According to PET-MAD-S 1.6 (machine-learned potential), tantalum(II) oxide (TaO) (P4/nmm, #129) has a volume of 11.3 Å³ per atom. Experimentally, TaO (Fm-3m) has a volume of 10.50 Å³/atom (diffraction).
At the PET-OMAD-S (machine-learned potential) level, AgZnVS2O2 (C2) shows a transverse speed of sound in a polycrystal of 1.704 km/s and an elastic Debye temperature of 215.5 K.
At the MACE-MPA-0+D3(BJ) (machine-learned potential) level, InGa3AsBi3 (Amm2, #38) (+1% biaxial strain in the (001) plane, other dimensions held) shows a lowest optical phonon at the zone centre (negative if imaginary) of 32.70 cm⁻¹.
At the MACE-MPA-0 (machine-learned potential) level, Ba2AuAlO4 (P4/mmm) shows an elastic constant C44 of 31.93 GPa, a Poisson's ratio (Hill average) of 0.306, a longitudinal speed of sound in a polycrystal of 4.533 km/s, a transverse speed of sound in a polycrystal of 2.399 km/s and an elastic Debye temperature of 315.1 K.
At the BEEF-vdW level, AgCuSb (F-43m) shows a lowest optical phonon at the zone centre (negative if imaginary) of 100.5 cm⁻¹.
According to r²SCAN, TaVNb2W2C6 (Amm2, #38) has a formation energy of -0.37 eV per atom.
At the r²SCAN level, LuO2 (P-1, #2) shows a lowest optical phonon at the zone centre (negative if imaginary) of 64.61 cm⁻¹.
At the r²SCAN level, Cd7S4Te3 (R3m) shows a density of 5.248 g/cm³, a mean distance to the nearest neighbour of 2.633 Å, a lattice constant a of 4.358 Å, a lattice constant c of 74.91 Å and a mean distance from the Cd site to its 4 nearest neighbours of 2.677 Å.
At the PET-MAD-S 1.6 (machine-learned potential) level, Ta2W5 (I4/mmm) shows a formation energy of -0.04 eV per atom.
At the MACE-MPA-0 (machine-learned potential) level, hexagonal zinc telluride (P63mc, #186) (+1.5% uniaxial strain along [0001]) shows an energy relative to the unstrained cell of 1.556 meV/atom and a uniaxial stress, positive in tension of 1.107 GPa.
At the PET-OMAD-S (machine-learned potential) level, Au3VTe4 (P-43m, #215) shows a shear modulus (Hill average) of 14.48 GPa, a Young's modulus (Hill average) of 36.21 GPa, an elastic constant C11 of 42.30 GPa, an elastic constant C12 of 15.12 GPa, an elastic constant C44 of 15.10 GPa and a Poisson's ratio (Hill average) of 0.250.
At the r2SCAN+SOC level, CdY2ScC (P4/mmm, #123) shows a theoretical band gap of 0.00 eV.
At the AM05 level, cobalt monosilicide (CoSi) (C2/m, #12) (remark: doubtful: it includes the strain energy of another functional's geometry) shows a formation energy of -0.70 eV per atom. In the lab, CoSi (P213) shows a formation enthalpy of -100 kJ/mol, or -0.52 eV/atom (298 K).
At the optB86b-vdW level, ZrNbMo (Imma, #74) (remark: doubtful: it includes the strain energy of another functional's geometry) shows a formation energy of -0.07 eV per atom.
According to LDA, ScLa (P-6m2, #187) has a volume of 27.1 Å³ per atom.
At the LDA level, Zr4InO2S (P-6m2, #187) shows a formation energy of -1.95 eV per atom.
According to PBEsol, Ba2Ca2SiGeSe8 (Pm) has a hole mass (harmonic mean over directions) of 0.461 m_e.
At the PBEsol level, BeCdHgSe3 (P3m1) shows a bulk modulus of 56 GPa.
At the r²SCAN level, Ta2VSi2Ge (Cmmm) shows a density of 9.944 g/cm³, a mean distance to the nearest neighbour of 2.524 Å, a lattice constant a of 3.503 Å, a lattice constant b of 4.606 Å, a lattice constant c of 11.21 Å and a mean distance from the Ta site to its 12 nearest neighbours of 2.847 Å.
At the GW (G0W0 from PBE) level, TaMoS3Te (P3m1, #156) shows a density of states within about 0.2 eV of the Fermi level of 0.400 states/eV per atom.
At the HSE06 level, LaNiGa (C2/m, #12) shows a theoretical band gap of 0.00 eV.
According to r²SCAN, Mo2P3 (P-6m2, #187) (+0.75% biaxial strain in the (0001) plane) has a lowest optical phonon at the zone centre (negative if imaginary) of 145.0 cm⁻¹.
At the BLYP+D3(BJ) level, cubic perovskite CsYbCl3 (Pm-3m, #221) (+2.4% uniaxial strain along [110]) (remark: without LO-TO splitting) shows a highest zone-center phonon of 243 cm⁻¹.
At the r2SCAN+D3(BJ) level, Ga2InSbTe6 (Cm, #8) shows a volume of 31.4 Å³ per atom.